- orthorhombic Co3 Ge1 Ni3 Si5 (Pmm2, No. 25), -0.5% biaxial strain in the (001) plane: r²SCAN calculated electronic band gap 0.00 eV
- tetragonal Ge1 P4 Pb1 Zn2 (I4̄, No. 82): GGA-PBEsol E_form -0.09 eV/atom
- monoclinic Hg1 Mg2 S4 Zn1 (Cm, No. 8), +3% biaxial strain in the (010) plane, other dimensions held: HSE calculated minimum direct energy gap 2.160 eV, median photon energy of the optical transitions 7.190 eV, strain energy 17.07 meV/atom, mean biaxial stress (tension positive) 3.882 GPa
- tetragonal Ba1 Ge1 Pt3 (I4mm, No. 107), on the lattice of BaAu3Ge: SCAN density of electronic states g(E) within roughly 0.2 eV on either side of the Fermi level 0.627 states/eV per atom
- orthorhombic Au1 Cs2 Sb1 (Cmcm, No. 63): r2SCAN+D3(BJ) E_form -0.62 eV/atom
- B2 FeAl, +1.6% biaxial strain in the (111) plane, other dimensions held: r²SCAN (remark: doubtful: the cell's symmetry or starting geometry may have kept it from a lower structure) density of electronic states g(E) within roughly 0.2 eV on either side of the Fermi level 0.807 states/eV per atom, avg. Fermi velocity v_F 4.073 10⁵ m/s, spin polarization near the Fermi level -64.76 %, highest spin magnetic moment among all atomic sites 2.326 μB, strain energy -16.62 meV/atom, mean biaxial stress (tension positive) -1.795 GPa [measured: unstrained FeAl (Pm-3m): ordered moment = 0 μB (for Fe)]
- cubic Co1 Sb1 U1 (F4̄3m, No. 216): LDA (remark: doubtful: the cell isn't fully relaxed) V/N 19.5 Å3/atom
- A15 Nb₃Al: r2SCAN+D3(BJ)-ATM density of electronic states g(E) within roughly 0.2 eV on either side of the Fermi level 1.473 states/eV per atom
- TaNbW2Co8 (P3m1), -1.5% uniaxial strain along [1-100]: r²SCAN density of electronic states g(E) within roughly 0.4 eV on either side of the Fermi level 1.384 states/eV per atom, strain energy 3.537 meV/atom, longitudinal stress in uniaxial tension (+) or compression (−) -6.301 GPa
- tetragonal Hg1 Ta8 (I4/mmm, No. 139), +2.4% uniaxial strain along [110]: PET-MAD-S 1.6 (machine-learned potential) V/N 18.4 Å3/atom
- tetragonal In1 Pt3 (I4/mmm, No. 139), +0.8% uniaxial strain along [110]: r²SCAN V/N 16.3 Å3/atom [measured: unstrained In1 Pt3 (Pm-3m): volume = 15.86 Å³/atom (diffraction)]
- orthorhombic Co5 Ir1 Mo2 (Amm2, No. 38): rev-vdW-DF2 density of electronic states g(E) within roughly 0.2 eV on either side of the Fermi level 0.854 states/eV per atom, spin polarization near the Fermi level 2.14 %, highest spin magnetic moment among all atomic sites 0.555 μB
- trigonal Hf2 Se10 Ti1 V2 (P3̄m1, No. 164): rVV10 modulus of rigidity (Hill average) 21.49 GPa, Young's modulus (Voigt–Reuss–Hill average) 54.44 GPa, c11 97.05 GPa, c12 31.01 GPa, c13 17.49 GPa, c33 48.64 GPa
- trigonal Hf1 La1 O6 Sb1 (P312, No. 149), +0.5% biaxial strain in the (11-20) plane: PBEsol0 optical absorption threshold at 10 per micron 6.613 eV, power reflection coefficient at 589 nm 8.992 %, real part of the complex refractive index at 589 nm 1.857, optical constant k at λ = 589 nm 0.000, real part of the complex refractive index at 193 nm 2.336, optical constant k at λ = 193 nm 0.059
- monoclinic In2 S1 Te2 (P2/m, No. 10): r2SCAN+D3(BJ) E_form -0.48 eV/atom
- Co3Ga2In2 (R-3m), +1.5% biaxial strain in the (10-10) plane, other dimensions held: PET-OMat-S (machine-learned potential) strain energy 5.374 meV/atom, mean biaxial stress (tension positive) 3.594 GPa
- trigonal Co8 Mo1 Nb2 Ta1 (P3m1, No. 156), at 10 GPa: HISS (remark: doubtful: the cell isn't fully relaxed) calculated electronic band gap 0.00 eV
- orthorhombic Co1 Ni1 Ru1 Si6 (Imm2, No. 44): MACE-MPA-0 (machine-learned potential) E_form -0.40 eV/atom
- delafossite-type CuNbN₂: PET-OMAD-S (machine-learned potential) V/N 12.2 Å3/atom
- monoclinic Al3 As2 Ga5 P6 (Cm, No. 8): HLE17 calculated minimum direct energy gap 2.163 eV
- hexagonal As1 La1 Ni1 (P6₃/mmc, No. 194): GGA-PBEsol theoretical density 7.587 g cm⁻³, average distance from each atom to its closest neighbor 2.629 Å, cell parameter a 4.122 Å, length of lattice vector c 8.106 Å, average nearest-neighbor distance at the 3-coordinate As site 2.380 Å
- Sc8TiP6 (R-3), at 1.5 GPa: HSE density of electronic states g(E) within roughly 0.4 eV on either side of the Fermi level 0.350 states/eV per atom
- rhombohedral Ag1 I1 Mg2 O6 (R3, No. 146), R3 order with 62% unlike pairs: vdW-DF-cx density of electronic states g(E) within roughly 0.4 eV on either side of the Fermi level 0.223 states/eV per atom
- monoclinic I6 Li1 Ta1 (C2/m, No. 12): r2SCAN+D3(BJ) V/N 36.4 Å3/atom